Formula & Symmetry & System & Method & Remark & Result & experiment \\
\hline
hexagonal KScTe$_2$ & P6$_3$/mmc, No. 194 & - & DFT (LDA) & - & electron effective mass 0.54 m_e & - \\
tetragonal Ni$_2$Ag$_2$SnSb & P4mm, No. 99 & at the lattice parameters of Ag$_2$Au$_2$SnSb & DFT-HSE06 & without LO-TO splitting & highest zone-center phonon 158 cm-1 & - \\
monoclinic Be$_2$Zn$_2$TeSe$_3$ & Pm, No. 6 & under biaxial strain of +2% in the (100) plane, other dimensions fixed & DFT-PBEsol & - & energy relative to the unstrained cell 7.951 meV/atom; mean in-plane stress, positive in tension 2.936 GPa & - \\
HfSn3O8 & P2/m & - & DFT-HSE06 & - & calculated band gap 3.44 eV & - \\
hexagonal Sc$_3$LiIn$_3$Si$_2$ & P$\bar{6}$2m, No. 189 & at the lattice parameters of Sc$_3$CuIn$_3$Si$_2$ & DFT-HSE06 & - & calculated band gap 0.00 eV & - \\
rhombohedral SrPbF$_6$ & R$\bar{3}$, No. 148 & - & QSGW & - & calculated smallest direct gap 8.232 eV & - \\
monoclinic BaMgCu$_2$ & C2/m, No. 12 & - & DFT-PBEsol & - & calculated band gap 0.00 eV & - \\
alpha-TeO$_2$ & - & under biaxial strain of -3% in the (110) plane, other dimensions fixed & DFT-PBEsol & without LO-TO splitting & highest zone-center phonon 721 cm-1 & unstrained TeO2 (alpha-TeO2 tetragonal, P41212): highest zone-centre phonon = 784 cm⁻¹ (single crystal, polarized Raman) \\
orthorhombic ZrSi$_2$C$_3$ & Imm2, No. 44 & - & DFT (LDA) & - & calculated smallest direct gap 0.336 eV & - \\
orthorhombic TaWTi$_2$Si$_4$ & Pmm2, No. 25 & - & MS2 & doubtful: it includes the strain energy of another functional's geometry & formation energy -0.24 eV/atom & - \\
monoclinic Na$_2$CdGeTe$_2$Se$_2$ & C2, No. 5 & - & PBE0 & - & calculated smallest direct gap 2.291 eV & - \\
tetragonal CaPd$_2$Sn & P4/mmm, No. 123 & - & DFT-r2SCAN & - & density of states within about 0.2 eV of the Fermi level 0.335 states/eV per atom; mean Fermi velocity 7.212 10⁵ m/s; Drude plasma energy (mean over directions) 5.710 eV; Drude plasma energy (in the basal plane) 4.912 eV; Drude plasma energy (along c) 7.041 eV; resistivity times mean free path, ρλ (mean over directions) 13.01 10⁻¹⁶ Ω m² & - \\
cubic CrSe$_2$ & Pa$\bar{3}$, No. 205 & - & HISS & - & density of states within about 0.4 eV of the Fermi level 0.173 states/eV per atom; spin polarisation near the Fermi level 73.94 %; largest spin moment on one atom 3.073 μB & - \\
Na3SbS2Se2 & Fmm2 & - & DFT-HSE06 & - & formation energy -0.85 eV/atom & - \\
hexagonal CoPd$_5$ & P$\bar{6}$2m, No. 189 & +2.25% isotropic strain within the (10$\bar{1}$0) plane & PET-OMat-S (machine-learned potential) & - & energy relative to the unstrained cell 10.68 meV/atom; mean in-plane stress, positive in tension 5.165 GPa & - \\
trigonal Mg$_3$Zn$_3$S$_2$Te$_4$ & P3m1, No. 156 & - & MACE-MPA-0 (machine-learned potential) & - & volume 28.7 Å³/atom & - \\